Crystal  Space group  System  expt.  Functional  Remark  Average volume per atom [Å^3/atom]
Pb4Se2STe  Cmmm, no. 65  -  -  B3LYP  -  31.7
GeSb2Se2Te2  R-3m, no. 166  -  -  LDA  -  26.1
K3YI6  R-3  -  -  r2SCAN  -  48.0
CuMoNbZr  F-43m, no. 216  -  -  PBEsol  -  16.5
CoTa2  I4/mcm, no. 140  -  volume 15.49 Å³/atom (diffraction)  PET-OMAD-S (machine-learned potential)  -  15.1
Zn3Co6Si2Ge  Cmmm, no. 65  under biaxial strain of +1% in the (001) plane  -  r2SCAN  -  11.1
ZnMgS2  R3m, no. 160  under biaxial strain of -3% in the (0001) plane  -  PET-OMat-S (machine-learned potential)  -  20.8
ZrAuRh  I4mm  -  -  PBEsol  -  17.2
CuIrZr  Cmcm, no. 63  at 20 GPa  -  AM05  -  14.7
hexagonal mercuric oxide  -  +0.8% strain applied along the [0001] axis  unstrained HgO (Imm2): volume 16.13 Å³/atom (diffraction)  r²SCAN+D4  -  16.4
AlMoV2  P42/mmc, no. 131  -  -  r2SCAN  -  14.2
Ca3PBr3  Pm-3m, no. 221  -  -  WC  -  28.0
TaZn3  P4/mmm  -  -  SevenNet-0 (machine-learned potential)  doubtful: it relaxed to a cell whose proportions differ from the given one's by over 8%  15.2
RhCdTlI6  P312, no. 149  -  -  WC  -  37.4
ZrMo2S8  C2/m  -  -  rVV10  -  23.4
Ni2CaSiAs  I4mm, no. 107  -  -  LDA  -  14.9
omega-phase titanium  -  -0.75% strain applied along the [0001] axis  unstrained Ti (P63/mmc): volume 17.66 Å³/atom (diffraction)  MEAM (force field)  -  17.7
Ga2Al2As3Sb  Fmm2  -  -  HISS  -  24.0
cubic antiperovskite Ca3GeO  Pm-3m, no. 221  at 8 GPa  Ca3GeO (Pm-3m) at ambient pressure: volume 21.14 Å³/atom (diffraction)  PBEsol  -  18.4
Sn3Zr8Ge  P422, no. 89  -  -  r2SCAN  -  22.2
Ta2Zr3VN6  P-6m2  -  -  PBEsol  -  10.8
zinc diphosphide  P63/mmc, no. 194  -  ZnP2 (P43212): volume 19.82 Å³/atom (diffraction)  r2SCAN  -  15.8
scheelite-type hafnium germanate  -  under biaxial strain of -1.2% in the (001) plane  unstrained HfGeO4 (I41/a): volume 10.34 Å³/atom (diffraction)  SevenNet-l3i5 (machine-learned potential)  -  10.4
GaPbCsCl6  P312, no. 149  -  -  PBEsol+D3(BJ)  -  32.4
Pd2Au8InSn  P-1  -  -  PBEsol  -  17.2
Ga4AlPSb4  R3m  -  -  mBEEF  -  27.2
double perovskite strontium aluminum niobate  -  -  -  OFR2  -  11.7
triniobium aluminide  P4/mmm, no. 123  -  -  LDA  -  16.7
Ba4ZrSnO8  Cmmm  -  -  r2SCAN  -  16.7
La2Mg  Cmcm, no. 63  under biaxial strain of -1% in the (001) plane  -  SevenNet-l3i5 (machine-learned potential)  -  32.8
AgNaK2F6  Fm-3m, no. 225  -  -  PBEsol  -  15.5
C15 CaAl2  Fd-3m  -  volume 21.49 Å³/atom (diffraction)  LDA  -  20.2